First-principles data

Formula & Space group & Case & Functional & Remark & Result & experimental value \\
\hline
ZnCdMg$_{2}$O$_{4}$ & No. 8 & neutral oxygen vacancy defect (next to 2 Cd, 1 Mg and 1 Zn), 32-atom supercell & PBEsol & - & theoretical largest E$_{g}$ near the Fermi energy 1.089 eV; theoretical E$_{gap}$ (HOMO-LUMO) 1.089 eV & - \\
stannite copper cadmium germanium sulfide & - & silicon incorporated on the germanium sublattice, substituted fraction x = 1/4 & HSE06 & - & theoretical largest E$_{g}$ near the Fermi energy 1.797 eV; theoretical E$_{gap}$ (HOMO-LUMO) 1.797 eV & undoped Cu2CdGeS4 (orthorhombic, Pmn21): band gap = 2.05 eV \\
RhSi$_{3}$As$_{2}$ & No. 1 & - & HSEsol & doubtful & theoretical largest E$_{g}$ near the Fermi energy 0.977 eV; theoretical E$_{gap}$ (HOMO-LUMO) 0.977 eV & - \\
AlGa$_{3}$P$_{2}$As$_{2}$ & No. 115 & - & HISS & - & theoretical largest E$_{g}$ near the Fermi energy 2.321 eV; theoretical E$_{gap}$ (HOMO-LUMO) 2.321 eV & - \\
Tl$_{2}$AgAsSe$_{4}$ & No. 1 & neutral arsenic antisite on the selenium site (site 3 of 4), 32-atom supercell & HSE06 & - & theoretical largest E$_{g}$ near the Fermi energy 0.774 eV; theoretical E$_{gap}$ (HOMO-LUMO) 0.453 eV; net spin magnetization integrated over the cell 1 μ_B; largest single-site spin moment (m$_{max}$) 0.237 μ_B & - \\
Al$_{15}$Ga$_{6}$SiP$_{20}$ & No. 8 & - & r²SCAN+D4 & - & theoretical largest E$_{g}$ near the Fermi energy 1.451 eV; theoretical E$_{gap}$ (HOMO-LUMO) 0.000 eV & - \\
RuBa$_{2}$O$_{2}$Se$_{2}$ & No. 12 & arsenic incorporated on the selenium sublattice, x_As = 12.5% & HSE06 & doubtful: the cells may differ in a second way, such as a distortion that only some of them made, so their differences needn't come from the stated change & theoretical largest E$_{g}$ near the Fermi energy 0.853 eV; theoretical E$_{gap}$ (HOMO-LUMO) 0.853 eV & - \\
alpha-boron oxide & No. 152 & neutral oxygen vacancy defect (site 2 of 2), 45-atom supercell & HSE06@PBE & - & theoretical largest E$_{g}$ near the Fermi energy 6.909 eV; theoretical E$_{gap}$ (HOMO-LUMO) 6.909 eV & undoped B2O3 (α, hexagonal, P3121): band gap = 9.0 eV \\
TiHf$_{3}$S$_{2}$Se$_{6}$ & No. 12 & neutral selenium antisite on the sulfur site, 36-atom supercell & B1WC & - & theoretical largest E$_{g}$ near the Fermi energy 0.846 eV; theoretical E$_{gap}$ (HOMO-LUMO) 0.846 eV & - \\
chalcopyrite cadmium silicon arsenide & - & mercury incorporated on the cadmium sublattice, substituted fraction x = 1/10 & HSE06 & - & theoretical largest E$_{g}$ near the Fermi energy 1.332 eV; theoretical E$_{gap}$ (HOMO-LUMO) 1.332 eV & undoped CdSiAs2 (I-42d): band gap = 1.55 eV \\
TiZrMgO$_{5}$ & No. 8 & neutral zirconium vacancy defect (site 2 of 2), 48-atom supercell & PBEsol & - & theoretical largest E$_{g}$ near the Fermi energy 2.004 eV; theoretical E$_{gap}$ (HOMO-LUMO) 0.303 eV & - \\
BiLi$_{2}$SbTe$_{4}$ & No. 10 & silicon incorporated on the antimony sublattice, substituted fraction x = 1/4 & MS1 & - & theoretical largest E$_{g}$ near the Fermi energy 0.694 eV; theoretical E$_{gap}$ (HOMO-LUMO) 0.000 eV & - \\
BeCN$_{2}$ & No. 122 & boron incorporated on the beryllium sublattice, substituted fraction x = 1/12 & HSE06 & - & theoretical largest E$_{g}$ near the Fermi energy 4.188 eV; theoretical E$_{gap}$ (HOMO-LUMO) 0.248 eV; net spin magnetization integrated over the cell 1 μ_B; largest single-site spin moment (m$_{max}$) 0.106 μ_B & - \\
ZrSc$_{2}$BaO$_{6}$ & No. 31 & yttrium incorporated on the barium sublattice, substituted fraction x = 1/4 & HSE06 & - & theoretical largest E$_{g}$ near the Fermi energy 4.095 eV; theoretical E$_{gap}$ (HOMO-LUMO) 1.442 eV; net spin magnetization integrated over the cell 1 μ_B; largest single-site spin moment (m$_{max}$) 0.287 μ_B & - \\
double perovskite barium indium tantalate & - & - & evGW@r²SCAN & - & theoretical largest E$_{g}$ near the Fermi energy 6.493 eV; theoretical E$_{gap}$ (HOMO-LUMO) 6.493 eV & - \\
Ga7AlP4As4 & P3m1 & Ge substituting for As (site 4 of 4), 1 in 12 & PBEsol & - & theoretical largest E$_{g}$ near the Fermi energy 0.499 eV; theoretical E$_{gap}$ (HOMO-LUMO) 0.000 eV & - \\
cubic perovskite strontium metasilicate & - & gold incorporated on the silicon sublattice, substituted fraction x = 1/8 & LDA & - & theoretical largest E$_{g}$ near the Fermi energy 2.352 eV; theoretical E$_{gap}$ (HOMO-LUMO) 0.000 eV & - \\
SnAg$_{2}$MgSe$_{4}$ & No. 82 & lead incorporated on the silver sublattice (site 2 of 2), substituted fraction x = 1/8 & optB86b-vdW & - & theoretical largest E$_{g}$ near the Fermi energy 0.297 eV; theoretical E$_{gap}$ (HOMO-LUMO) 0.000 eV & - \\
FeBa$_{3}$O$_{4}$ & No. 167 & neutral argon interstitial defect, 32-atom supercell & MN12-SX & - & theoretical largest E$_{g}$ near the Fermi energy 2.031 eV; theoretical E$_{gap}$ (HOMO-LUMO) 2.031 eV; net spin magnetization integrated over the cell 16 μ_B; largest single-site spin moment (m$_{max}$) 3.629 μ_B & - \\
ScTlIn2Cl6 & R3 & Mg substituting for Tl, 1 in 4 & PBEsol & - & theoretical largest E$_{g}$ near the Fermi energy 1.511 eV; theoretical E$_{gap}$ (HOMO-LUMO) 0.729 eV & - \\
NiUO$_{4}$ & No. 74 & - & PBEsol & - & theoretical largest E$_{g}$ near the Fermi energy 0.566 eV; theoretical E$_{gap}$ (HOMO-LUMO) 0.566 eV & - \\
ZnTe & F-43m & - & DSH & - & theoretical largest E$_{g}$ near the Fermi energy 2.625 eV; theoretical E$_{gap}$ (HOMO-LUMO) 2.625 eV & band gap = 2.25 eV (cubic, 300 K) \\
Al$_{4}$CO$_{4}$ (aluminum tetraoxycarbide) & No. 36 & phosphorus incorporated on the aluminum sublattice (site 1 of 3), x_P = 12.5% & LDA & - & theoretical largest E$_{g}$ near the Fermi energy 2.733 eV; theoretical E$_{gap}$ (HOMO-LUMO) 2.733 eV & - \\
SnZn$_{4}$GeO$_{8}$ & No. 12 & - & DD-RSH-CAM & - & theoretical largest E$_{g}$ near the Fermi energy 4.663 eV; theoretical E$_{gap}$ (HOMO-LUMO) 4.663 eV & - \\
ScAsO3 & R3m & Si substituting for As, 1 in 7 & HSE06 & - & theoretical largest E$_{g}$ near the Fermi energy 3.110 eV; theoretical E$_{gap}$ (HOMO-LUMO) 3.110 eV; net spin magnetization integrated over the cell 1 μ_B; largest single-site spin moment (m$_{max}$) 0.296 μ_B & - \\
Pb8Se3Te5 & Pmm2 & neutral Te vacancy (site 2 of 3), 32-atom cell & HSE06 & - & theoretical largest E$_{g}$ near the Fermi energy 0.326 eV; theoretical E$_{gap}$ (HOMO-LUMO) 0.212 eV & - \\
GeAs$_{2}$Te$_{4}$ & No. 166 & - & HSEsol & - & theoretical largest E$_{g}$ near the Fermi energy 0.467 eV; theoretical E$_{gap}$ (HOMO-LUMO) 0.467 eV & - \\
CrScS$_{3}$ & No. 148 & - & mBEEF & - & theoretical largest E$_{g}$ near the Fermi energy 1.318 eV; theoretical E$_{gap}$ (HOMO-LUMO) 1.318 eV & - \\
MnCs$_{2}$F$_{2}$Cl$_{4}$ & No. 139 & - & r²SCAN+rVV10 & - & theoretical largest E$_{g}$ near the Fermi energy 1.324 eV; theoretical E$_{gap}$ (HOMO-LUMO) 1.324 eV & - \\
MoW$_{2}$Te$_{6}$ & No. 156 & neutral molybdenum antisite on the tungsten site (site 1 of 2), 36-atom supercell & DD-r²SCANH+SOC & - & theoretical largest E$_{g}$ near the Fermi energy 0.922 eV; theoretical E$_{gap}$ (HOMO-LUMO) 0.922 eV & - \\
molybdenum trioxide-II & No. 11 & silver incorporated on the molybdenum sublattice, substituted fraction x = 1/8 & HSE06 & doubtful & theoretical largest E$_{g}$ near the Fermi energy 1.647 eV; theoretical E$_{gap}$ (HOMO-LUMO) 1.647 eV; net spin magnetization integrated over the cell 1 μ_B; largest single-site spin moment (m$_{max}$) 1.779 μ_B & undoped MoO3 (Pnma): optical gap = 3.05 eV (approximate) \\
ZnO & F-43m & Co substituting for Zn, 1 in 16 & r2SCAN & - & theoretical largest E$_{g}$ near the Fermi energy 0.823 eV; theoretical E$_{gap}$ (HOMO-LUMO) 0.027 eV & undoped ZnO (zinc blende, F-43m): band gap = 3.27 eV \\